{"formula": "La2YAl3O9", "sg": "P-3m1", "xc": "MACE-MPA-0 (machine-learned potential)", "volume per atom [Å³ per atom]": 11}
{"formula": "MoReS2Te2", "case": "sheet, +1.2% uniaxial strain along a shortest lattice vector", "xc": "PBEsol", "remark": "doubtful", "work function [eV]": 3.7}
{"formula": "WTiZrSi6", "sg": "P2, #3", "xc": "PBEsol", "calculated band-gap energy [eV]": 0.0}
{"formula": "polar orthorhombic hafnium oxide", "sg": "Pca2_1, #29", "xc": "PBE", "B0 [GPa]": 197, "measured": "HfO2 (PbCl2 type, Pnma): bulk modulus 340 GPa"}
{"formula": "GeC3O8", "sg": "C2, #5", "case": "+3% biaxial strain in the (001) plane", "xc": "optB88-vdW", "calculated band-gap energy [eV]": 4.4}
{"formula": "RuWO4", "sg": "Pmmm, #47", "xc": "CHGNet 0.3.0 (machine-learned potential)", "remark": "doubtful: it relaxed to a cell whose proportions differ from the given one's by over 8%", "G_VRH [GPa]": 37.57, "VRH Young's modulus [GPa]": 106.5, "VRH Poisson's ratio": 0.417, "polycrystalline longitudinal sound velocity [km/s]": 5.619, "S-wave velocity of the polycrystalline material [km/s]": 2.121, "θD^el [K]": 316.9}
{"formula": "Ta3CrC2", "sg": "P63/mmc", "xc": "MACE-MPA-0 (machine-learned potential)", "remark": "without LO-TO splitting", "highest optical phonon frequency at Γ [cm-1]": 633}
{"formula": "alpha-LiH2N", "sg": "I-4", "case": "at 4 GPa", "xc": "HSE06@PBE", "calculated band-gap energy [eV]": 5.4}
{"formula": "NiCr2Li3O6", "sg": "C2/m, #12", "xc": "r2SCAN", "maximum atom-resolved spin moment [μB]": 2.690}
{"formula": "wurtzite GaN", "sg": "P63mc", "xc": "PBEsol", "volume per atom [Å³ per atom]": 11, "measured": "volume 11.52 Å³/atom (diffraction)"}
{"formula": "NbPb2InO6", "sg": "P4/mmm, #123", "xc": "PBE", "electron effective mass [m₀]": 0.44}
{"formula": "Y2Sc3N5", "sg": "C2/m", "xc": "PET-MAD-S 1.6 (machine-learned potential)", "ΔEf [eV/atom]": -2.1}